Calculated properties

Task: estimate the DFT-PBEsol result for a TiRuGe(001) slab (space group P4/nmm) (slab thickness = 18.2 Å).
Answer: work function φ 3.9 eV

Q: What does HSE06@PBE give for a GaAlO3(11-20) slab (space group R-3) (slab thickness = 9.9 Å)?
A: The IP is 8.4 eV.

Task: estimate the DFT (LDA) result for Ge_Sb in a sheet of ordered BiSbSe0.5Te2.5 (1 in every 4 substituted).
Answer: work function φ 5.4 eV

Q: What does DFT-r2SCAN give for ordered Sn0.5Ge0.5SSe (space group Pm)?
A: The conduction-band effective mass is 0.42 mₑ.

Task: estimate the DFT-PBE result for the (110) surface of PtNi5 (space group Pmmm) (6.3 Å film).
Answer: avg. NN distance r_NN 2.483 Å, film thickness measured between the outermost atomic centers 4.324 Å and minimum interatomic distance 2.453 Å

Task: estimate the DFT-r2SCAN result for a CoNiGeSi(010) slab (space group Pmc21) (slab thickness = 5.9 Å).
Answer: density of states N(E) averaged over approximately E_F ± 0.2 eV 0.479 states/eV per atom

Q: What does DFT-PBEsol give for Va_V^0 in zircon-type YVO4 (36-atom simulation cell)?
A: The total spin moment per cell is 1.001 μB and the max. atomic spin moment m_s is 0.349 μB.

Task: estimate the DFT (LDA) result for Al4ZrTiO10 (space group Amm2).
Answer: calculated band gap E_g 3.2 eV

Q: What does DFT-PBEsol give for HfZrTiCN2 (space group Amm2) (remark: doubtful: it includes the strain energy of another functional's geometry)?
A: The formation energy from the elements is -1.6 eV/atom.

Q: What does DFT-PBE give for a neutral In vacancy (next to 2 As and 2 P) in In2Ga2P3As (space group Pmm2) (32-atom cell, from the pure elements) (remark: doubtful: it includes the strain energy of another functional's geometry)?
A: The E_form is 2.6 eV.

Task: estimate the DFT-PBEsol result for Na3P2NO6 (space group Imm2).
Answer: mean clamped-ion dielectric constant 2.870 and static refractive index n(0) averaged over directions 1.694

Q: What does MS2 give for O_i^0 in TiHfCN (space group R3m) (28-atom cell, chemical potentials of the pure elements) (remark: doubtful: it includes the strain energy of another functional's geometry)?
A: The E_form is 0.4 eV.

Q: What does DFT-PBEsol give for a Si2N2O(010) slab (space group Cmc21) (slab thickness = 5.5 Å) (remark: doubtful: it includes the strain energy of another functional's geometry)?
A: The γ_surf is 2.1 J/m².

Q: What does DFT-PBEsol give for AlB2-type ScB2 (space group P6/mmm)?
A: The density of states N(E) averaged over approximately E_F ± 0.2 eV is 0.306 states/eV per atom and the Fermi velocity averaged over the Fermi surface is 6.089 10⁵ m/s.

Task: estimate the WC result for a (001)-oriented surface of monteponite (CdO) (slab thickness = 20.9 Å).
Answer: density of states N(E) averaged over approximately E_F ± 0.2 eV 0.047 states/eV per atom

Q: What does DFT-PBEsol give for a pyrite-type OsSe2(001) slab (slab thickness = 11.9 Å)?
A: The IP is 4.8 eV.

Q: What does BLYP give for a CuO(101) slab (space group P42/mmc) (slab thickness = 7.6 Å)?
A: The γ_surf is 0.6 J/m².

Q: What does HSE06@PBE give for a θ-Al2O3(100) slab (slab thickness = 11.5 Å)?
A: The calculated band gap E_g is 6.2 eV.
Experimentally, bulk Al2O3 (θ, C2/m) has a band gap of 7.4 eV.

Task: estimate the r2SCAN+D3(BJ) result for TiS3 (space group P21/m).
Answer: volume 18 Å^3/atom
Measurements on it find a volume of 18.12 Å³/atom (293 K, diffraction).

Task: estimate the DFT-PBEsol result for YScF6 (space group Fm-3m).
Answer: total (electronic + ionic) dielectric constant 7

Q: What does DFT-PBEsol give for sulvanite-type Cu3TaS4?
A: The conduction-band effective mass is 1.23 mₑ.

Q: What does DFT (LDA) give for Cl_Te (site 2 of 3) in ordered SbTe0.5Se0.5 (space group P3m1) (1 in every 9 substituted) (remark: doubtful: it includes the strain energy of another functional's geometry)?
A: The ΔE_sub is -0.5 eV.

Q: What does CHGNet 0.3.0+D3(BJ) (machine-learned potential) give for BiSbTe3 (space group R3m)?
A: The volume is 32 Å^3/atom.

Q: What does rev-vdW-DF2 give for S_Te (site 5 of 7) in GeBi2Sb2Te7 (space group P3m1) (1 in every 21 substituted) (remark: doubtful)?
A: The ΔE_sub is -0.2 eV.